First-principles data

According to r²SCAN, LaZrAs4 (Pmn21, #31) has a net moment of 0.00 μB/atom.
At the r2SCAN+U+rVV10 level, Co2OI2 (I4/mmm) shows a calculated band gap of 2.45 eV.
At the r²SCAN level, La2IrPtAs2 (P-3m1, #164) shows a net moment of 0.00 μB/atom.
Experimentally, V3Si (Pm-3n) has a bulk modulus of 176 GPa (300 K). At the GGA-PBE level, A15 V3Si (Pm-3n, #223) shows a bulk modulus of 196 GPa.
According to PBEsol+DMFT at 600 K, CaCrSb (P4/nmm) (double counting: following, kelvin: 600) has a magnetic ions' share of the states at the poorer edge of the gap by DMFT, taken as 0 if there is no gap or a wide band sets it of 15 %.
At the GGA-PBE level, MgCoGe (P4/nmm, #129) shows a density of 5.53 g/cm³, an energy above competing phases of -72 meV/atom, a cohesive energy of 3.70 eV/atom and a states at Fermi level of 0.58 per eV per atom.
According to r²SCAN, Ti3VNi4Sn4 (P-43m, #215) has an energy of formation of -0.46 eV/atom.
According to PBE force theorem, Monte Carlo, Rb2NiMnCl6 (P4/mmm, #123) (transition: Néel) has a Néel temperature by the force theorem of 488 K.
According to r2SCAN+U, AlV2O4 (I41md, #109) has a calculated band gap of 0.49 eV.
At the optB86b-vdW level, Pa (R-3m, #166) shows an energy of formation of 0.15 eV/atom.
At the r²SCAN level, BaPd3Ge2 (P6/mmm) shows a net moment of 0.00 μB/atom.
At the rev-vdW-DF2 level, OsN2Br2 (Immm, #71) shows a volume of 20.7 Å³/atom.